Calculated properties

At the RPBE level, ordered Hf0.4Ti0.6N (R-3m, no. 166) (-1% equibiaxial strain in (0001)) shows a density of states N(E) averaged over approximately E_F ± 0.2 eV of 0.385 states/eV per atom.

At the DFT-PBEsol level, ordered Ge0.9375Si0.0625 (Pm, no. 6) shows a unit cell dimension a of 6.919 Å, a unit cell dimension b of 4.009 Å, a cell length c of 13.12 Å, a crystal density of 5.101 g/cc, a mean nearest-neighbour (NN) spacing of 2.446 Å and a β (conventional cell) of 90.01 °.

According to DFT (LDA), FeSi-type OsSi has a minimum optical phonon frequency ω_min at the Γ point (imaginary modes negative) of 123.0 cm-1.

At the DFT-HSE06 level, a sheet of PbPS3 (biaxial in-plane strain ε = +2%) shows an ionization potential of 6.69 eV.

At the DFT-PBE level, MoW2O9 (Cmmm, no. 65) (+1% equibiaxial strain in (001)) shows a unit cell dimension a of 7.534 Å, a unit cell dimension b of 13.02 Å, a cell length c of 3.825 Å, a crystal density of 5.378 g/cc, a mean nearest-neighbour (NN) spacing of 1.921 Å and a minimum first-shell coordination distance d_min of Mo of 1.912 Å.

At the DFT-PBEsol level, AuPt (P-6m2, no. 187) (+1% [0001] uniaxial strain) shows a volume per atom of 16.1 Å³/atom.

At the WC level, ZnHgMgTe3 (P3m1, no. 156) (remark: doubtful: it includes the strain energy of another functional's geometry) shows an E_f of -0.30 eV atom⁻¹.

At the CHGNet 0.3.0 (machine-learned potential) level, a sheet of InSe (uniaxial Δa/a_0 = +4%, with a the shortest lattice vector) shows an E(ε) − E(0) of 2.647 meV per atom and a σ_2D (uniaxial, tensile positive) of 0.376 N/m.

At the DFT-PBE level, SrAg2Hg (Cmcm) (+1.2% uniaxial strain along [001]) shows a unit cell dimension a of 4.836 Å, a unit cell dimension b of 11.19 Å, a cell length c of 7.524 Å, a crystal density of 8.225 g/cc, a mean nearest-neighbour (NN) spacing of 2.996 Å and a minimum first-shell coordination distance d_min of Sr of 3.316 Å.

At the PBE+D3(BJ) level, beta-Bi2O3 (remark: doubtful: it includes the strain energy of another functional's geometry) shows an E_f of -1.24 eV atom⁻¹. In the lab, Bi2O3 (P21/c) shows a formation enthalpy of -577 kJ/mol (298 K).

At the SevenNet-l3i5+D3(BJ) (machine-learned potential) level, Ga6SeS5 (Cm) shows a minimum optical phonon frequency ω_min at the Γ point (imaginary modes negative) of 54.96 cm-1.

According to PBE+D3(BJ), PtSn2S5Se (Cm, no. 8) (+3% equibiaxial strain in (100), other strain components zero) has a harmonic average of the effective mass of holes over crystal directions of 0.540 m_e, an E(ε) − E(0) of 11.35 meV per atom and an average in-plane stress (σ_xx + σ_yy)/2 (tensile > 0) of 2.697 GPa.

According to DFT-PBEsol, AlNaTe2 (I4/mcm, no. 140) has an E_f of -0.65 eV atom⁻¹.

According to DFT-PBE, FeLi3F6 (R-3, no. 148) has a magnetization M of 0.50 Bohr magnetons per atom.

At the PBE+D3(BJ) level, ordered W0.5Mo0.5S2 (P-6m2, no. 187) (under 6 GPa) shows a volume per atom of 16.0 Å³/atom.

According to SevenNet-l3i5+D3(BJ) (machine-learned potential), Ti2N2S (Cmc21) has a minimum optical phonon frequency ω_min at the Γ point (imaginary modes negative) of 73.11 cm-1.

According to rSCAN, NiCo3Si4 (R3, no. 146) (+3% [1-100] uniaxial strain) has a density of states N(E) averaged over approximately E_F ± 0.2 eV of 0.390 states/eV per atom.

According to DFT-PBEsol, Fe3RuSi4 (R3, no. 146) has an incompressibility of 235 GPa.

According to DFT (LDA), Sn8CuAu (C222, no. 21) has a calculated bandgap energy of 0.00 eV.

According to DFT-PBE, BaPdF4 (I4/mcm) (-2.25% biaxial strain in the (110) plane, other dimensions held) has an E(ε) − E(0) of 8.860 meV per atom and an average in-plane stress (σ_xx + σ_yy)/2 (tensile > 0) of -3.114 GPa.

At the DFT-PBE level, a sheet of NbSe2 (ε_yy = +1.5%, other strain components zero, y in-plane and ⊥ shortest lattice vector) shows a minimum optical phonon frequency ω_min at the Γ point (imaginary modes negative) of 122.7 cm-1.

According to DFT-PBEsol, SiGe5N8 (Cc) (-1.6% biaxial strain in the (001) plane) (remark: doubtful) has a harmonic average of the effective mass of holes over crystal directions of 1.646 m_e.

At the DFT (LDA) level, ordered MoS1.25Se0.75 (P3m1, no. 156) (+2% equibiaxial strain in (0001)) shows a calculated bandgap energy of 0.00 eV.

At the DFT-PBE level, BiPb2AlO6 (Fm-3m, no. 225) shows a minimum optical phonon frequency ω_min at the Γ point (imaginary modes negative) of -156.7 cm-1.

At the RPBE+D3 level, Sb (Pm-3m, no. 221) shows a Poisson's ratio (Voigt–Reuss–Hill average) of 0.314. Experimentally, Sb (rhombohedral, R-3m) has a Poisson's ratio of 0.33 (polycrystal, derived from measured elastic moduli).

According to PW91, BiFeLaKO6 (F-43m, no. 216) has a maximum site-projected spin moment of 2.382 μB.

At the PET-MAD-S 1.6 (machine-learned potential) level, zincblende GaN (F-43m, no. 216) shows an arithmetic mean of the Voigt and Reuss shear moduli of 110.2 GPa, an E_VRH of 276.9 GPa, a single-crystal elastic constant C11 of 273.6 GPa, a single-crystal elastic constant C12 of 147.1 GPa, a single-crystal elastic constant C44 of 159.9 GPa and a Poisson's ratio (Voigt–Reuss–Hill average) of 0.256. In the lab, it shows a C11 of 285 GPa (4.7 K, picosecond acoustics). In the lab, GaN (F-43m) shows a Young's modulus of 293 GPa (film, Berkovich nanoindentation), a C12 of 149 GPa (film, 515 nm, 295 K, surface Brillouin scattering) and a C44 of 157.7 GPa (film, 515 nm, 295 K, surface Brillouin scattering). In the lab, GaN (P63mc) shows a shear modulus of 118 GPa and a Poisson's ratio of 0.18 (single crystal, 298 K).

According to DFT (LDA), beta-brass (CuZn) (Pm-3m) has a density of states N(E) averaged over approximately E_F ± 0.2 eV of 0.237 states/eV per atom, an arithmetic mean of the Voigt and Reuss shear moduli of 40.71 GPa, an E_VRH of 112.2 GPa, a single-crystal elastic constant C11 of 162.0 GPa, a single-crystal elastic constant C12 of 148.2 GPa and a single-crystal elastic constant C44 of 105.0 GPa. Experiment gives it a shear modulus of 36.9 GPa (298 K, Hill average of single-crystal elastic constants, ultrasonic), a C11 of 127.9 GPa (beta-brass, single crystal, 298 K, ultrasonic pulsing), a C12 of 109.7 GPa (experiment) and a C44 of 82 GPa (B2, single crystal, 298 K). Experiment gives CuZn (bcc) a Young's modulus of 98.067 GPa (polycrystal).

At the DFT-r2SCAN level, Al6N5Sb (Cm) shows a density of states N(E) averaged over approximately E_F ± 0.4 eV of 0.098 states/eV per atom.

According to DFT-PBEsol, BiNaPI (R3m, no. 160) has a volume per atom of 28.7 Å³/atom.

According to DFT-PBE, Ga7P4Sb3 (Cm, no. 8) has a unit cell dimension a of 13.62 Å, a unit cell dimension b of 4.109 Å, a cell length c of 12.26 Å, a crystal density of 4.752 g/cc, a mean nearest-neighbour (NN) spacing of 2.445 Å and a β (conventional cell) of 95.78 °.

At the DFT-PBEsol level, a sheet of Nb2WMoS6Se2 shows a density of states N(E) averaged over approximately E_F ± 0.2 eV of 0.546 states/eV per atom.